Task: estimate the r²SCAN result for the (1 3 0) face of monoclinic AgCu₂AlGeS₅ in Cc.
Answer: surface energy σ 0.5 J/m²

Q: What does r2SCAN+rVV10 give for the (404̄1) face of rhombohedral S (sulfur) in R3̄?
A: The surface energy σ is 0.2 J/m².

Task: estimate the G0W0@r2SCAN result for trigonal ScAlCO in P3m1 (start: r²SCAN, carriers: electrons).
Answer: smallest principal electron effective mass (G₀W₀) 0.40 mₑ, electron effective mass m* from one-shot GW along the axis of largest mass 3.18 mₑ, assured conduction-band density of states effective mass in the G0W0 approximation 2.02 mₑ, G₀W₀ conduction-band complexity factor 6.8 and assured electron Fermi-surface complexity factor N_v*K* at the G₀W₀ level 6.8

Q: What does r2SCAN+rVV10 give for orthorhombic Pt₂S₅ in Pmmm?
A: The D_calc is 6.71 g/cm^3, the energy relative to the most stable decomposition products is 308 meV/atom, the cohesive energy (E_coh) is 4.02 eV atom⁻¹ and the density of states at the Fermi energy is 0.45 per eV per atom.

Q: What does r²SCAN give for DyNiSn4 in Cmmm?
A: The root-mean-square Fermi speed ⟨v_F²⟩^(1/2) is 6.46 10⁵ m/s and the ω_p,mid/ω_p,min is 1.4.

Task: estimate the r2SCAN+rVV10 result for NiAs-type IrSn.
Answer: net magnetization 0.0 μ_B/atom

Task: estimate the r2SCAN+rVV10 result for orthorhombic TaW₂ReS₈ in Pmmn.
Answer: calculated bandgap 1.1 eV

Q: What does r²SCAN give for rhombohedral Sr₂As in R3̄m (spin-orbit: if heavy)?
A: The phonon-limited electrical resistivity at 300 K in the lowest-resistivity direction is 44.98 μΩ cm, the electrical resistivity anisotropy ratio (max/min) is 5.58, the r2SCAN Ziman electron-phonon resistivity at 77 K, SOC-corrected where applicable is 13.67 μΩ cm, the temperature coefficient of the phonon-limited resistivity at 300 K (r2SCAN, with any spin-orbit correction) is 0.341 % per K, the Drude momentum relaxation time of electrons at 300 K in r2SCAN, with any spin-orbit coupling correction included is 19.0 fs and the plasma frequency (r2SCAN, with any SOC correction) is 2.04 eV.

Task: estimate the HSEsol, of the electrons alone, at long wavelengths result for orthorhombic ZnAl₃As₃S in Pmn2₁.
Answer: n_max − n_min 0.067 and real part of the refractive index 2.754

Task: estimate the r2SCAN+U result for rhombohedral La₂CuFeO₆ in R3̄.
Answer: formation energy from the elements -2.6 eV atom⁻¹

Task: estimate the r²SCAN result for the (112̄3) face of rhombohedral Zn₃InPTe₃ in R3m.
Answer: surface energy σ 0.5 J/m²

Task: estimate the r2SCAN with independent particles and HSE06's gap, at long wavelengths result for orthorhombic Mo₂O₅Cl₂ in Cmc2₁.
Answer: long-wavelength birefringence in the independent-particle approximation 0.322 and long-wavelength refractive index (IPA) 2.20

Task: estimate the Boltzmann transport at a constant relaxation time (r2SCAN's bands fitted to HSE06's, with spin-orbit coupling) result for Cs2MgCdBr6 in Fm-3m (temperature: 600, bands: hse06, doping: 21).
Answer: (S²σ)_max for hole doping (CRTA, τ = 10 fs, T = 600 K) 28.7 μW/(cm K²), doping-optimized p-type power factor along the most favorable axis at 600 K for a 10 fs scattering time 28.7 μW/(cm K²) and thermoelectric power factor (PF) anisotropy ratio, best/worst axis, with hole doping optimised for the best axis (T = 600 K) 1.0

Task: estimate the DD-RSH-CAM with spin-orbit coupling result for trigonal ordered MgCd₂GeTe₁.₅Se₂.₅ in P3m1.
Answer: calculated E_g^dir − E_g (DD-RSH-CAM) 0.24 eV

As measured, GaAs (F-43m) has a volume of 22.59 Å³/atom (diffraction).
Task: estimate the r²SCAN result for zinc-blende GaAs in F-43m.
Answer: cell volume per atom 23 Å³/atom

Task: estimate the r²SCAN result for cubic Cu₄Si in P2₁3.
Answer: width of the energy window where the principal components of Re ε differ in sign 0.00 eV, metric chroma (C*) 5, L* 84, a* (+ red, − green) -4, b* 3 and lowest plasma energy ħω_p over all polarisations 3.54 eV

Q: What does r²SCAN give for orthorhombic PbP in Pmma?
A: The cell volume per atom is 29 Å³/atom.

Task: estimate the r2SCAN+U result for tetragonal CaMn₄O₅ in I4̄.
Answer: calculated smallest direct gap 1.54 eV

Task: estimate the GGA-PBEsol result for tetragonal Ti₂Ge in I4/mmm.
Answer: bulk modulus 136 GPa

Q: What does r²SCAN give for Ta2Zn3Al14Ge in R-3m?
A: The ⟨σ_abs⟩/V over the 400–700 nm band for a small sphere in H₂O is 6.2 μm² per μm³.

Task: estimate the HSE result for hexagonal ordered Ga₀.₅Al₀.₅Ge₀.₅Si₀.₅As in P6₃mc.
Answer: electron Fermi-surface complexity factor calculated with the HSE06 hybrid functional 14.5, HSE06 conduction-band effective mass in the light-mass direction 0.30 mₑ, HSE06 electron effective mass along the heaviest direction 0.66 mₑ, min[E_CB2(k) − E_CB1(k)] for k near the CBM (HSE06) 0.00 eV, assured n-type complexity factor calculated with the HSE06 hybrid functional 14.5 and assured HSE06 electron DOS effective mass 2.17 mₑ

Task: estimate the r2SCAN+rVV10 result for trigonal Te₃Se in P3₁21.
Answer: bulk modulus 22 GPa

Q: What does perturbation theory (r2SCAN) give for KSnSb in P3m1 (temperature: 600, bands: hse06, carriers: electrons, doping: 19)?
A: The electronic relative permittivity ε_el provided to AMSET is 10.1.

Task: estimate the Boltzmann equation in PET-MAD, on a structure that the potential relaxed and DFT didn't result for Cs2HgSnTe4 in I-42m (temperature: 300).
Answer: coherence fraction κ_C/κ_L at 300 K (MLIP, BTE) 11.89 %, τ_4ph⁻¹/τ_tot⁻¹ for heat-carrying phonons at T = 300 K (machine-learned potential, Boltzmann equation) 13.3 %, Λ_50 at 300 K (phonon BTE, MLIP) 10.9 nm, aa component of the lattice thermal conductivity tensor at 300 K (phonon Boltzmann equation, ML interatomic potential) 0.41 W/m-K, κ_L along b at 300 K (BTE, MLIP) 0.41 W/m-K and lattice thermal conductivity along the c axis at 300 K (BTE, MLIP) 0.86 W/m-K

Task: estimate the r²SCAN result for monoclinic Sr₃Mg₃Mn₂Pt₄O₁₈ in C2/m.
Answer: cell volume per atom 14 Å³/atom

Q: What does HSE give for monoclinic Sc₂Ga₃O₆H(OH) in P2/m?
A: The energy relative to the most stable decomposition products is 33 meV/atom.

Task: estimate the r²SCAN result for KV3O6(SeO3)2 in Cm.
Answer: net magnetization 0.0 μ_B/atom

Task: estimate the r²SCAN result for monoclinic ordered MnCoGe₀.₂₅Si₀.₇₅ in Pm.
Answer: cell volume per atom 12 Å³/atom

Q: What does the Boltzmann equation for a metal (on r2SCAN's electron-phonon coupling, with PBEsol's spin-orbit correction) give for orthorhombic Y₃BiSb₂ in Immm (spin-orbit: if heavy)?
A: The phonon-limited electrical resistivity at 300 K is 29.73 μΩ cm, the minimum over directions of the phonon-limited resistivity ρ at 300 K (r2SCAN, with SOC correction if any) is 29.26 μΩ cm, the resistivity along the most resistive direction divided by that along the least resistive (r²SCAN, any spin-orbit correction included) is 1.04, the electronic mean free path ℓ at T = 300 K from r²SCAN, with any spin–orbit coupling correction included is 26.0 nm, the Drude momentum relaxation time of electrons at 300 K in r2SCAN, with any spin-orbit coupling correction included is 39.0 fs and the 300 K resistivity of 8-nm-wide square nanowires from r2SCAN, corrected for spin-orbit interaction where applicable is 101.4 μΩ cm.

Q: What does r2SCAN+U give for trigonal Ni₃Pt₃Rh₄Ir₂O₁₈ in P3 (remark: the magnetic order is undecided)?
A: The site magnetic moment (max.) is 1.66 μ_B, the magnetisation μ_0M is 0.22 T and the energy of the lowest non-ferromagnetic order relative to the ferromagnetic state is 0.0 meV per magnetic atom.

Task: estimate the HSE result for monoclinic LuBi₃O₆ in P2/c (wavelength: 193).
Answer: real part of the complex refractive index at 193 nm from HSE06 bands 2.44 and Δn at 193 nm (HSE06 bands) 0.282

Q: What does r2SCAN+U give for monoclinic Ti₂WO₆ in Cm?
A: The calculated bandgap is 0.8 eV.